Simulation summary

## trigonal KIrTe2 (P-3m1)
HSE06 results
calculated band gap: 1.56 eV

## MnRuGe (P63/mmc)
GGA-PBEsol results
volume: 13.2 Å^3/atom

## trigonal Ca3Ga3Si2SbO14 (P321)
MACE-MPA-0+D3(BJ) (machine-learned potential) results
ΔEf: -2.70 eV atom⁻¹

## B2 TiRu
r²SCAN results
volume: 14.5 Å^3/atom
measured: volume 14.42 Å³/atom (diffraction)

## triclinic C4H12I4N2 (P-1), at 3 GPa
rVV10 results
remark: doubtful
electron effective mass m*: 1.04 m_0

## In6AlSb7 (R3m), +0.75% uniaxial strain along [1-100]
HSE06 results
calculated band gap: 0.45 eV

## monoclinic Cu2B2S3Se (Pc)
sX-LDA results
optical absorption threshold at 10 per micron: 3.691 eV
reflectance at 589 nm: 23.60 %
n(589 nm): 2.890
589 nm extinction coefficient: 0.000
n(193 nm): 2.092
193 nm extinction coefficient: 1.467

## tetragonal TiNi6Si (P4/mmm)
PET-OMat-S (machine-learned potential) results
ΔEf: -0.47 eV atom⁻¹

## rhombohedral Li7TaO6 (R3), [0001]–[11-20] shear strain: +1.5%
r²SCAN results
optical absorption threshold at 10 per micron: 5.268 eV
reflectance at 589 nm: 9.474 %
n(589 nm): 1.889
589 nm extinction coefficient: 0.000
n(193 nm): 1.814
193 nm extinction coefficient: 1.177

## tetragonal RuCo6Ni (P4/mmm)
GGA-PBEsol results
transverse sound velocity vt of the polycrystalline aggregate: 3.692 km/s
Debye temperature (elastic): 555.3 K

## Rb2MnBr4 (Fmmm), +2% uniaxial strain along [001], other dimensions held
PBEsol+DMFT results
largest persistent d-electron local moment in the paramagnet: 4.857 Bohr magnetons
instantaneous d-shell moment (maximum over sites): 4.871 Bohr magnetons

## rhombohedral CaSiF6 (R-3), -2% uniaxial strain parallel to [0001]
GGA-PBEsol results
median optical transition energy: 16.44 eV
uniaxial stress (tension positive): -0.613 GPa

## TaMoW2Co8 (P3m1)
GGA-PBEsol results
ΔEf: -0.10 eV atom⁻¹

## tetragonal Ti2Co5NiAl4 (I4/mmm)
HSE06 results
density of states within about 0.4 eV of the Fermi energy: 0.438 states/eV per atom

## tetragonal CoNi2Pb (P4/mmm)
PBEsol+DMFT results
largest persistent d-electron local moment in the paramagnet: 0.857 Bohr magnetons
instantaneous d-shell moment (maximum over sites): 1.546 Bohr magnetons
ratio of the quasiparticle effective mass to the band mass: 2.353

## tetragonal CoNi2Zn (P4/mmm)
r2SCAN+rVV10 results
remark: doubtful: it relaxed to a cell whose proportions differ from the given one's by over 8%
Poisson's ratio (Hill): 0.336